Formula	Space group	System	lab value	Method	Remark	Result
NiPd2	-	(001)-oriented film, ~12 Å thick ({110} of the parent cubic lattice), outermost Pd replaced by Cu	-	PBEsol	-	net magnetic moment μ 0.36 μB/atom
(010) ZnPtSr surface	Pnma	6.7 Å slab	-	HSE06	doubtful	electron work function 3.17 eV
Ga2IrHf5	Fmmm	Sc-for-Hf substitution (ScHf) (6-fold site), 1-in-20 replacement	-	PET-OMat-S (machine-learned potential)	-	substitution energy E_sub -0.01 eV
Hf2NaN3	P-3m1	Sr-for-Na substitution (SrNa), 1-in-4 replacement	-	vdW-DF3-opt2	doubtful: it includes the strain energy of another functional's geometry	substitution energy E_sub -0.78 eV
(11-20) AlInSrGe2 surface	P3m1	6.5 Å slab	-	optB88-vdW	doubtful: it includes the strain energy of another functional's geometry	surface energy γ 0.73 J/m^2
(010) RhTiCoSe4 surface	Cm	8.7 Å slab	-	r2SCAN	-	average nearest-neighbour interatomic distance 2.425 angstrom; film thickness (nucleus to nucleus) 7.896 angstrom; shortest interatomic distance 2.387 angstrom
(100) Co8Rh surface	I4/mmm	7.5 Å slab	-	HSE06	-	net magnetic moment μ 1.80 μB/atom
YNa2KCl6	R3	Te-for-Cl substitution (TeCl) (site 1 of 2), 1-in-18 replacement	-	PBEsol	-	substitution energy E_sub 3.57 eV
W5Ta6Ti	Immm	neutral antisite Ti on the Ta sublattice (TiTa) (next to 1 Ti and 7 W), 24 atoms per supercell	-	PBEsol	-	average DOS within approximately ±0.4 eV of the Fermi level 0.963 states/eV per atom
Ni2Fe	P-62m	-	-	PBEsol	-	polycrystalline transverse sound velocity 2.990 km s⁻¹; θD from the mean sound velocity 452.8 K
AlMn2B2 MAB phase	-	Pd-for-Al substitution (PdAl), 1-in-5 replacement	-	HSE06	-	average DOS within approximately ±0.4 eV of the Fermi level 0.189 states/eV per atom; DOS spin polarization near EF -8.32 %; M_tot per cell 32.42 Bohr magnetons; maximum site-projected spin moment 3.455 Bohr magnetons
As4Se3O4	Amm2	-	-	HSE06	-	theoretical E_gap 0.00 eV
SnNb2O6	C2/c	-	volume 12.87 Å³/atom (diffraction)	PBEsol	-	mean atomic volume 12.9 Å^3/atom
AgMnSc2C	P4/mmm	neutral Ag vacancy (VAg), 30 atoms per supercell	-	r2SCAN	not the ground state	average DOS within approximately ±0.4 eV of the Fermi level 0.544 states/eV per atom; DOS spin polarization near EF -10.91 %; M_tot per cell 17.49 Bohr magnetons; maximum site-projected spin moment 3.287 Bohr magnetons
PdRb2O2	Immm	N-for-O substitution (NO), 1-in-14 replacement	-	SevenNet-0+D3(BJ) (machine-learned potential)	-	substitution energy E_sub 3.42 eV
PbSnBeMgP4	I-4	-	-	PBEsol	-	ΔHf -0.12 eV atom⁻¹
AlGa5N6	C222	neutral N self-interstitial (N_i), 24 atoms per supercell	-	vdW-DF	-	theoretical maximum bandgap in the neighbourhood of the Fermi energy 0.609 eV; theoretical HOMO-LUMO energy gap ΔEHL 0.531 eV
In3Au	-	(100)-oriented film, slab thickness of about 10 Å	-	HISS+SOC	-	theoretical E_gap 0.00 eV
RuTlF6	R-3	Co substituting for Ru, 1 in 4	-	RS-DDH	doubtful	theoretical maximum bandgap in the neighbourhood of the Fermi energy 2.041 eV
(001) Ag2Pd surface	I4/mmm	17.8 Å slab	-	HSE06	doubtful: it includes the strain energy of another functional's geometry	surface energy γ 0.82 J/m^2
TiCu6GeSe8	I-4m2	neutral Se vacancy (next to 3 Cu and 1 Ti), 32-atom cell	-	PBEsol	-	average DOS within approximately ±0.4 eV of the Fermi level 0.432 states/eV per atom
CoPSe	Pbca	-	-	SOGGA	-	theoretical E_gap 0.56 eV
L21 AlCo2Mn	-	Mg-for-Mn substitution (MgMn), 1-in-8 replacement	-	r2SCAN	-	substitution energy E_sub 1.56 eV
BiY2SbO8	Cmmm	-	-	LDA	doubtful: it includes the strain energy of another functional's geometry	ΔHf -2.40 eV atom⁻¹